Calculated properties

Calculations on tetragonal LiHg₂AlSe₄ (I4̄, tetragonal) ((110) plane strained biaxially by +3%, remaining dimensions unchanged) with GGA-PBEsol (remark: without LO-TO splitting) yield an ω_max(Γ) of 337 cm-1.
With r²SCAN, we obtain for Sr4Ag (Pm-3m) (remark: without LO-TO splitting) an ω_max(Γ) of 138 cm-1.
In the lab, Si0.5Ge0.5 (diamond-type random alloy, Fd-3m) shows a highest zone-centre phonon of 490 cm⁻¹ (film, 300 K, Raman scattering). Calculations on trigonal SiGe (P3m1, trigonal) with GFN1-xTB (tight binding) (remark: without LO-TO splitting) yield an ω_max(Γ) of 333 cm-1.
Calculations on B2 PdAl with MEAM (force field) (remark: without LO-TO splitting) yield an ω_max(Γ) of 258 cm-1.
With r²SCAN, we obtain for orthorhombic Ba₄SSe₃ (Cmmm, orthorhombic) ((100) biaxial strain, ε = -2.4%) (remark: without LO-TO splitting) an ω_max(Γ) of 191 cm-1.
With r²SCAN, we obtain for trigonal CaRhO₆I (P312, trigonal) (remark: without LO-TO splitting) an ω_max(Γ) of 673 cm-1.
With r²SCAN, we obtain for rhombohedral Pd₂CuSn₄ (R3̄m, rhombohedral) ((101̄0) biaxial strain, ε = -1.6%) (remark: without LO-TO splitting) an ω_max(Γ) of 230 cm-1.
Calculations on tetragonal Zn₄GeSe₅ (I4, tetragonal) with GGA-PBEsol (remark: without LO-TO splitting) yield an ω_max(Γ) of 198 cm-1.
Experiment gives unstrained ZnS (F-43m) a highest zone-centre phonon of 277.5 cm⁻¹ (16 K, Raman scattering). Calculations on 15R-zinc sulfide (R3m, rhombohedral) (-3% axial strain in the [11̄00] direction) with GGA-PBEsol (remark: without LO-TO splitting) yield an ω_max(Γ) of 342 cm-1.
With GGA-PBEsol, we obtain for hexagonal LiSr₂CuAs₂ (P6̄m2, hexagonal) (remark: without LO-TO splitting) an ω_max(Γ) of 439 cm-1.
With r²SCAN, we obtain for orthorhombic Al₄P₂AsSb (Pmm2, orthorhombic) (remark: without LO-TO splitting) an ω_max(Γ) of 404 cm-1.
With r²SCAN, we obtain for monoclinic Cs₄H₂ClBr (P2/m, monoclinic) (under 6 GPa pressure) (remark: without LO-TO splitting) an ω_max(Γ) of 852 cm-1.
Calculations on cubic NiZrF₆ (Fm3̄m, cubic) ((001) biaxial strain, ε = -1.5%) with PET-OMat-S (machine-learned potential) (remark: without LO-TO splitting) yield an ω_max(Γ) of 683 cm-1.
With PET-OMAD-S+D3(BJ) (machine-learned potential), we obtain for rhombohedral Sr₄N₂HBr (R3̄m, rhombohedral) (remark: without LO-TO splitting) an ω_max(Γ) of 829 cm-1.
With HSE12s, we obtain for tetragonal NaHgSbSe₄ (I4̄, tetragonal) (remark: without LO-TO splitting) an ω_max(Γ) of 265 cm-1.
Calculations on orthorhombic Ga₅NAs₄ (Imm2, orthorhombic) with r²SCAN (remark: without LO-TO splitting) yield an ω_max(Γ) of 574 cm-1.
Calculations on BaAu2Ga2 (I4/mmm) with HSE (remark: without LO-TO splitting) yield an ω_max(Γ) of 162 cm-1.
In the lab, In2Si2O7 (C2/m) shows a highest zone-centre phonon of 1175 cm⁻¹ (infrared spectroscopy). Calculations on In2Si2O7 (C2/m) with GGA-PBEsol (remark: without LO-TO splitting) yield an ω_max(Γ) of 1131 cm-1.
Calculations on monoclinic Ba₂LaZrO₆ (C2/m, monoclinic) (-2.4% axial strain in the [010] direction) with r²SCAN (remark: without LO-TO splitting) yield an ω_max(Γ) of 686 cm-1.
Calculations on Au2HgGeTe4 (I-42m) (-0.5% uniaxial strain along [100]) with GGA-PBEsol (remark: without LO-TO splitting) yield an ω_max(Γ) of 202 cm-1.
Calculations on tetragonal Nb₅VSn₂ (P4̄m2, tetragonal) with PET-OMAD-S (machine-learned potential) (remark: without LO-TO splitting) yield an ω_max(Γ) of 215 cm-1.
With GGA-PBEsol, we obtain for B3Al2P4As (R3m) (remark: without LO-TO splitting) an ω_max(Γ) of 750 cm-1.
Calculations on tetragonal Sc₂CoIn (P4/mmm, tetragonal) ((100) plane strained biaxially by -1.5%, remaining dimensions unchanged) with HSE (remark: without LO-TO splitting) yield an ω_max(Γ) of 269 cm-1.
With r²SCAN, we obtain for monoclinic Ir₄In₄AlB (C2/m, monoclinic) (remark: without LO-TO splitting) an ω_max(Γ) of 660 cm-1.
Calculations on Mg3Hf2ZrPd6 (Immm) with GGA-PBEsol (remark: without LO-TO splitting) yield an ω_max(Γ) of 274 cm-1.
With CHGNet 0.3.0 (machine-learned potential), we obtain for monoclinic Sc₆NiRu₂Ir₃ (C2/m, monoclinic) (+2% axial strain in the [010] direction) (remark: without LO-TO splitting) an ω_max(Γ) of 185 cm-1.
With DFT-LDA, we obtain for tetragonal AgHg₂GaS₄ (I4̄2m, tetragonal) ((001) biaxial strain, ε = -1%) (remark: without LO-TO splitting) an ω_max(Γ) of 340 cm-1.
With vdW-DF2, we obtain for trigonal Ca₂SF₂ (P3̄m1, trigonal) ([0001]–[11̄00] shear strain: +4.5%) (remark: without LO-TO splitting) an ω_max(Γ) of 322 cm-1.
Calculations on NbMoPtAl5 (Pmm2) with MACE-MPA-0 (machine-learned potential) (remark: without LO-TO splitting) yield an ω_max(Γ) of 367 cm-1.
With vdW-DF2, we obtain for tetragonal AlSc₃Ru₂ (P4/mmm, tetragonal) (remark: without LO-TO splitting) an ω_max(Γ) of 295 cm-1.
Calculations on monoclinic CoAsO₄ (C2/m, monoclinic) ((100) biaxial strain, ε = +2.4%) with r2SCAN+D3(BJ) (remark: without LO-TO splitting) yield an ω_max(Γ) of 654 cm-1.
With DFT-LDA, we obtain for rhombohedral CsTlO₂ (R3̄m, rhombohedral) ((0001) plane strained biaxially by -2.25%, remaining dimensions unchanged) (remark: without LO-TO splitting) an ω_max(Γ) of 441 cm-1.